When TlAlF4 [C2/c] is calculated with DFT-r2SCAN, the mean atomic volume is 13.6 Å³/atom. Experiment gives TlAlF4 (P4/mmm) a volume of 14.36 Å³/atom (diffraction).
We ran r2SCAN+rVV10 on Cs2PaTaTe6 [Fm-3m] and found that its mean atomic volume is 37.1 Å³/atom.
We ran DFT-PBE on Mo9P [Pmm2] and found that its mean atomic volume is 15.6 Å³/atom.
We ran DFT-r2SCAN on Fe3Cr8S16 [C2/m] and found that its mean atomic volume is 17.2 Å³/atom.
When Nb2Fe4Co7 [R-3m] is calculated with DFT-PBE, the mean atomic volume is 12.2 Å³/atom.
When KPd2Sb2 [I4/mmm] is calculated with DFT-r2SCAN, the mean atomic volume is 24.6 Å³/atom.
We ran DFT-r2SCAN on BaY4Sb12 [Im-3] and found that its mean atomic volume is 34.5 Å³/atom.
When alpha-CsSnI3 is calculated with r2SCAN+rVV10, the mean atomic volume is 46.6 Å³/atom. When CsSnI3 (Pnma) is measured, the volume is 43.59 Å³/atom (300 K, diffraction).
We ran DFT-r2SCAN on MgRhAs [P6_3/mmc] and found that its mean atomic volume is 16.0 Å³/atom.
When NaFe11O16 [P1] is calculated with r2SCAN+U, the mean atomic volume is 10.8 Å³/atom.
When Ti8H7 [Fm-3m] is calculated with DFT-r2SCAN, the mean atomic volume is 9.7 Å³/atom.
When La2OsI2 [P-3m1] is calculated with r2SCAN+rVV10, the mean atomic volume is 34.7 Å³/atom.